First-principles data

Q: What does PET-OMat-S (machine-learned potential) give for Cs2KCoC6N6 (Fm-3m, #225) (remark: without LO-TO splitting)?
A: The ω_max(Γ) is 2198 cm^-1.

Task: estimate the N12 result for the titanium cobalt germanide TiCoGe (Pnma, #62).
Answer: volume per atom 13.3 Å³/atom

Q: What does mBJ give for CdSr2O3 (Immm)?
A: The calculated band-gap energy is 3.67 eV.

Q: What does SG4 give for the lead tin selenide Pb5SnSe6 (P-3m1, #164)?
A: The volume per atom is 27.8 Å³/atom.

Q: What does GFN1-xTB (tight binding) give for WSSe (Pm) (+2.25% uniaxial strain along [001]) (remark: doubtful: it relaxed to a cell whose proportions differ from the given one's by over 8%)?
A: The hole effective mass (harmonic mean over directions) is 1.112 mₑ, the strain energy is 1.986 meV atom⁻¹ and the uniaxial stress (tension positive) is 1.486 GPa.

Task: estimate the PET-OMAD-S (machine-learned potential) result for Ir4Cu3Al (I4/mmm).
Answer: volume per atom 12.8 Å³/atom

Task: estimate the PBEsol result for the strontium zinc fluoride SrZn2F6 (C2/m, #12).
Answer: E_f -2.82 eV per atom

Task: estimate the revPBE0 result for LaNiO6Br (P312) (spins 120° spiral).
Answer: calculated band-gap energy 2.88 eV

Task: estimate the r²SCAN+rVV10 result for C5H5Br2N (Pca21) (at 3 GPa).
Answer: volume per atom 11.2 Å³/atom
In the lab, C5H5Br2N (Pca21) at ambient pressure shows a volume of 13.59 Å³/atom (293 K, diffraction).

Task: estimate the PBEsol result for zinc-blende mercury monoxide.
Answer: energy relative to the rock-salt phase 18.83 meV atom⁻¹

Q: What does PBEsol give for InAg2Sb (P4/mmm)?
A: The E_f is 0.16 eV per atom.

Q: What does r²SCAN+rVV10 give for TaRu2Al5 (I4/mmm)?
A: The electronic DOS in a window of about ±0.2 eV centered on the Fermi energy is 0.597 states/eV per atom.

Task: estimate the LDA result for Na2HI (P4/mmm) (remark: doubtful).
Answer: electron effective mass 0.32 mₑ

Task: estimate the r2SCAN result for the calcium indium gallium nitride Ca2InGaN2 (P4mm, #99).
Answer: volume per atom 17.1 Å³/atom

Q: What does SOGGA give for the Ni-Zn compound Ni8Zn (I4/mmm, #139) (-1% uniaxial strain along [110])?
A: The net magnetization is 0.40 Bohr magnetons per atom.

Q: What does B3PW91 give for CaN6 (Fddd) (-1.2% biaxial strain in the (100) plane)?
A: The calculated band-gap energy is 5.07 eV.

Q: What does rev-vdW-DF2 give for PAt3 (R-3, #148) (+1.5% biaxial strain in the (0001) plane)?
A: The hole effective mass (harmonic mean over directions) is 0.729 mₑ.

Task: estimate the PBEsol result for the Cd-Fe-Rh-Al compound CdFeRh4Al2 (P4/mmm, #123).
Answer: B_0 204 GPa

Task: estimate the LDA result for C2H4O2SSe (Pc) (at 3 GPa).
Answer: hole effective mass (harmonic mean over directions) 1.231 mₑ

Task: estimate the PET-OMAD-S (machine-learned potential) result for CuCdHgGaS4 (I-4).
Answer: Voigt–Reuss–Hill shear modulus 22.87 GPa, E_VRH 61.77 GPa, C11 84.48 GPa, C12 58.08 GPa, C13 60.78 GPa and C33 91.95 GPa

Task: estimate the PBEsol result for the sodium nickel oxide Na2Ni3O4 (Immm, #71).
Answer: E_f -1.09 eV per atom

Q: What does HSE06+BSE give for NaAlSiSe4 (I-4, #82) (on the lattice of NaAlSiS4)?
A: The electron–hole binding energy of the lowest direct excitonic state is 0.404 eV, the E_opt (first bright exciton) is 3.776 eV and the index of refraction at 589 nm (excitons included) is 2.632.

Q: What does r²SCAN+rVV10 give for C8H6CrSe4 (P-1, #2)?
A: The density is 2.585 g/cm^3, the mean nearest-neighbour (NN) spacing is 1.380 Å, the a is 7.158 Å, the b-axis lattice constant is 7.541 Å, the length of lattice vector c is 12.15 Å and the mean first-shell distance at the Se site is 1.697 Å.

Q: What does SevenNet-l3i5 (machine-learned potential) give for Pt3GeS4 (Pmm2, #25) (remark: doubtful: it relaxed to a cell whose proportions differ from the given one's by over 8%; without LO-TO splitting)?
A: The ω_max(Γ) is 317 cm^-1.

Q: What does TPSS give for PbSiCSn (Pmm2, #25)?
A: The power reflection coefficient at 589 nm is 60.87 %, the RI at 589 nm is 3.329, the imaginary part of the refractive index at 589 nm is 3.910, the RI at 193 nm is 1.220 and the imaginary part of the refractive index at 193 nm is 1.952.

Task: estimate the MACE-MPA-0 (machine-learned potential) result for Cd2ZnSe2Te (P3m1, #156).
Answer: B_0 42 GPa

Task: estimate the WC result for hexagonal dipalladium silicide.
Answer: electronic DOS in a window of about ±0.2 eV centered on the Fermi energy 0.212 states/eV per atom

Q: What does LDA give for the La-Co-Ga compound La2CoGa8 (P4/mmm, #123)?
A: The electronic DOS in a window of about ±0.4 eV centered on the Fermi energy is 0.431 states/eV per atom.

Task: estimate the PBEsol+DMFT result for the Co-Pt-Cu compound CoPtCu6 (P-6m2, #187).
Answer: long-time d-shell moment in the paramagnet (maximum over sites) 1.536 μ_B, largest equal-time local magnetic moment of any d shell 1.786 μ_B and quasiparticle mass enhancement factor m*/m_b 4.118

Q: What does PET-OMat-S (machine-learned potential) give for the V-Cu compound VCu3 (Pmmn, #59)?
A: The B_0 is 148 GPa.

Task: estimate the PBEsol result for B19 Mg0.5Cd0.5.
Answer: volume per atom 20.5 Å³/atom
When MgCd (Pmma) is measured, the volume is 21.31 Å³/atom (diffraction).

Q: What does PBEsol give for AgInSe2 (AISe) (P4_2/m, #84) (remark: doubtful: it relaxed to a cell whose proportions differ from the given one's by over 8%)?
A: The E_f is -0.26 eV per atom.
In the lab, AgInSe2 (I-42d) shows a formation enthalpy of -241.8 kJ/mol.